WReS2Se2 (P-6m2) by r2SCAN => density of electronic states g(E) within roughly 0.2 eV on either side of the Fermi level 0.431 states/eV per atom
monoclinic MoWNi2O8 (C2/m) by r2SCAN => largest single-site spin moment (m_max) 1.690 μB
orthorhombic ZrBaSi2O7 (Imma) by PBE => average volume per atom 11.1 Å³ per atom
monoclinic Ni4GeSi3 (Pm), pressurized to 16 GPa by PBEsol (remark: doubtful) => D(E_F) 0.226 states/eV per atom
TaVO5 (P21/m), -1% biaxial strain in the (100) plane by PET-OMAD-S (machine-learned potential) => average volume per atom 12.7 Å³ per atom [measured: unstrained TaVO5 (Pnma): volume 16.19 Å³/atom (diffraction)]
trigonal PbSi2C2Sn (P3m1), +0.75% isotropic strain within the (0001) plane by rev-vdW-DF2 => density of electronic states g(E) within roughly 0.2 eV on either side of the Fermi level 0.297 states/eV per atom, strain energy 1.959 meV/atom, mean in-plane stress (negative in compression) 2.458 GPa
monoclinic Mo2TiHfSi4 (Pm) by PBEsol => E_form -0.60 eV/atom
InGaAlP3 (P3m1) by GFN1-xTB (tight binding) => compression modulus 71 GPa